First-principles data

orthorhombic NbTa2Ge6 (C222) was studied in PBE, where its average volume per atom equals 16.4 Å³/atom. Within PBE+D3(BJ), orthorhombic MoTaSe4 (Pmmn) is found to have an average volume per atom of 20.4 Å³/atom. Within optB88-vdW, zinc-blende InAs (F-43m) is found to have an average volume per atom of 30.0 Å³/atom. Experiment gives it a volume of 27.79 Å³/atom (diffraction). Within r2SCAN, rhombohedral CuAg (R-3m) is found to have an average volume per atom of 14.6 Å³/atom. rhombohedral CrTiC2 (R-3m) was studied in PBEsol, where its average volume per atom equals 8.9 Å³/atom. Within SevenNet-0+D3(BJ) (machine-learned potential), orthorhombic Ca6SiGeO2 (Imm2) is found to have an average volume per atom of 20.4 Å³/atom. Within PBEsol, WMo (Cmmm) is found to have an average volume per atom of 15.5 Å³/atom. Within PET-MAD-S 1.6 (machine-learned potential), tetragonal Zn6VHf (P4/mmm) is found to have an average volume per atom of 14.7 Å³/atom. Within MACE-MPA-0 (machine-learned potential), rhombohedral Ta3CN2 (R32) is found to have an average volume per atom of 11.2 Å³/atom. Within PBEsol, In3Ga3AsP2Sb3 (Pm) is found to have an average volume per atom of 27.4 Å³/atom. Ge4SnSiN8 (P1) was studied in SevenNet-0 (machine-learned potential), where its average volume per atom equals 11.9 Å³/atom. Within PBE, rhombohedral CoRh (R-3m) is found to have an average volume per atom of 12.9 Å³/atom.